Computed values

crystal & space group & system & lab value & theory & calculated band gap [eV] \\
\hline
33R-SiC & R3m & -1.5% biaxial strain in the (0001) plane & unstrained SiC (33R, R3m): band gap 3.0 eV & DFT-LDA & 1.94 \\
Ni2SnSb & P-6m2 & +1.2% biaxial strain in the (0001) plane & - & vdW-DF3-opt2 & 0.00 \\
Li2ZrO3 & Cmmm & - & Li2ZrO3 (C2/c): smallest direct gap 5.5 eV (powder, UV-vis diffuse reflectance) & HSE06 hybrid DFT & 5.16 \\
CsAlSbH & R3m & - & - & B1WC & 2.51 \\
TiRh2Al3 & P4/mmm & - & - & OFR2 & 0.00 \\
Sc2GaN3 & C2/c & - & - & HSE06 hybrid DFT & 2.07 \\
HgZn3Te4 & R3m & - & - & PBE0-1/3 & 2.37 \\
Al4NP3 & Amm2 & at 4 GPa & - & WC & 0.00 \\
In8PAs6Sb & R3m & - & - & PBEsol0 & 0.17 \\
Pb4GeSn3 & P2 & - & - & GGA-PBEsol & 0.00 \\
MgMoN2 & P6_3/mmc & -0.8% uniaxial strain along [11-20] & - & HSE06 hybrid DFT & 1.33 \\
monoclinic WO3 & P21/c & -3% uniaxial strain along [100] & unstrained WO3 (monoclinic, P21/c): band gap 2.8 eV & optB86b-vdW & 2.03 \\